DFT results

At the PET-OMAD-S (machine-learned potential) level, IrPd (P-6m2) shows a bulk elastic modulus of 284 GPa.
When MoNi4 (I4/m) is measured, the volume is 11.66 Å³/atom (diffraction). According to HSE06, MoNi4 (I4/m) has a mean atomic volume of 11.2 Å^3/atom.
At the HSE06 level, AlVO4 (aluminum vanadate) (C2/m) shows a ΔEf of -2.70 eV atom⁻¹.
According to r2SCAN, MgCeSn (I4/mmm) (+2% biaxial strain in the (100) plane) has a calculated E_gap of 0.00 eV.
At the MACE-MPA-0 (machine-learned potential) level, Ti5Ir3 (P4/mmm) shows a lowest zone-center optical phonon frequency (negative if imaginary) of 62.21 cm⁻¹.
According to r2SCAN, AgAuSn (R-3m) has a ΔEf of -0.02 eV atom⁻¹.
At the LDA+SOC level, Ca3At2I4 (P-1) (remark: doubtful: it includes the strain energy of another functional's geometry) shows a mixing enthalpy with respect to P-3m1 CaAt2 and P-3m1 CaI2 of 2.006 meV atom⁻¹.
At the LDA level, RbAsTe2 (R3m) shows a mean atomic volume of 31.5 Å^3/atom.
When GaTe0.5Se0.5 (alloy, monoclinic, C2/m) is measured, the band gap is 1.8 eV (nanostructure, photoluminescence). According to LDA, Ga2TeSe (R3m) has a calculated min. direct gap of 0.239 eV.
At the LDA level, Li2LuAlO4 (I-42m) shows a mean atomic volume of 9.7 Å^3/atom.
At the PBEsol level, LiCdPO4 (I-4) (remark: without LO-TO splitting) shows a highest optical phonon frequency at Γ of 994 cm⁻¹.
At the HISS level, In3Ga4P7 (R3m) (in the unit cell of In3Ga4As7) shows a calculated min. direct gap of 1.322 eV.
According to HSE06, Ti3TaAl4 (C2/m) has a mean atomic volume of 16.1 Å^3/atom.
According to HSE06, FeCu2Ga4 (I4/mmm) has a calculated E_gap of 0.00 eV.
At the PBEsol+U level, Au3NbSeTe3 (R3m) (remark: doubtful) shows a mean electronic dielectric constant ε∞ of 10.24 and a n_avg (long-wavelength limit, mean over directions) of 3.200.
According to PBEsol, ZrPtZn2 (Cmcm) has a ρ of 10.75 g/cm3, a ⟨dNN⟩ of 2.600 Å, a lattice constant a of 5.601 Å, a b lattice parameter of 10.89 Å, a c of 4.224 Å and a mean distance between the zinc site and the 12 closest atoms of 2.852 Å.
According to SevenNet-l3i5 (machine-learned potential), Sc2InGaN4 (Pm) (remark: without LO-TO splitting) has a highest optical phonon frequency at Γ of 600 cm⁻¹.
At the PBEsol level, MoNb3C2N2 (P3m1) shows a ΔEf of -0.74 eV atom⁻¹.
Measurements on unstrained CdS (wurtzite, P63mc) find a band gap of 2.42 eV (at Γ). At the vdW-DF3-opt1 level, CdS (cadmium sulfide) (R3m) ((0001)-plane biaxial strain: +2.25%, cell clamped out of plane) shows a calculated E_gap of 0.81 eV.
In the lab, FeSi (cubic B20, P213) shows a highest zone-centre phonon of 436 cm⁻¹ (Raman scattering). At the LDA level, FeSi (iron monosilicide) (Pm-3m) (remark: without LO-TO splitting) shows a highest optical phonon frequency at Γ of 334 cm⁻¹.
Experiment gives unstrained ZnSnSb2 (chalcopyrite, I-42d) a = 6.273, c = 12.546 Å (298 K) and a density of 5.752 g/cm³ (X-ray). At the r2SCAN level, ZnSnSb2 (I-42d) (-1% uniaxial strain along [110]) shows a lattice constant a of 6.280 Å, a c of 12.73 Å, a ρ of 5.657 g/cm3, a ⟨dNN⟩ of 2.684 Å, a shortest center-to-vertex distance in the Sb coordination polyhedron of 2.636 Å and a maximum distance from Sb to its first-shell neighbors of 2.834 Å.
According to LDA, YTiHfIr2 (I-4m2) (remark: doubtful: it includes the strain energy of another functional's geometry) has a ΔEf of -0.73 eV atom⁻¹.
According to CHGNet 0.3.0 (machine-learned potential), SiO2 (C2) (-1.5% uniaxial strain along [100]) has a total energy per atom referenced to zero strain of 0.575 meV atom⁻¹ and a stress along the uniaxial loading direction (positive for tension) of -0.674 GPa.
Experimentally, Cu2ZnSnSe4 (I-42m) has a volume of 22.93 Å³/atom (diffraction). At the PBEsol level, kesterite CZTSe (I-4) shows a mean atomic volume of 22.6 Å^3/atom.
At the HSE06 level, Y2GaGe (Amm2) (remark: doubtful: it includes the strain energy of another functional's geometry) shows a ΔEf of -0.93 eV atom⁻¹.
According to PET-MAD-S 1.6 (machine-learned potential), Na4SrP2 (R-3m) (remark: without LO-TO splitting) has a highest optical phonon frequency at Γ of 265 cm⁻¹.
At the r2SCAN level, Heusler MnCo2Si (Fm-3m) (+3% biaxial strain in the (110) plane) shows a lowest zone-center optical phonon frequency (negative if imaginary) of 244.8 cm⁻¹.
According to MACE-MPA-0 (machine-learned potential), RbInO2 (R3m) has a bulk elastic modulus of 82 GPa.
At the SevenNet-0+D3(BJ) (machine-learned potential) level, Sr2CAs2ClBr (Cm) (under uniaxial strain of -1.5% in the [010] direction, other dimensions fixed) (remark: doubtful: it relaxed to a cell whose proportions differ from the given one's by over 8%) shows a lowest zone-center optical phonon frequency (negative if imaginary) of 51.24 cm⁻¹.
At the HISS level, Cs2PtCl2Br2 (Pmm2) (under biaxial strain of -1% in the (001) plane) shows a mean atomic volume of 39.5 Å^3/atom.
At the PBEsol level, ScLa2Y (P4/mmm) (remark: without LO-TO splitting) shows a highest optical phonon frequency at Γ of 154 cm⁻¹.
According to r2SCAN, Mg2Hg4S3Se3 (P2/m) has a ρ of 7.550 g/cm3, a ⟨dNN⟩ of 2.657 Å, a lattice constant a of 6.830 Å, a b lattice parameter of 3.947 Å, a c of 9.661 Å and a lattice angle β of the conventional cell of 90.16 degrees.